thallium fluoride (P-3m1) / rev-vdW-DF2 / V/N: 26.4 Å³/atom; vs expt.: TlF (Pma2): volume = 20.52 Å³/atom (diffraction)
L12 PdCu3 (Pm-3m), (221) surface / r²SCAN / work function Φ: 4.61 eV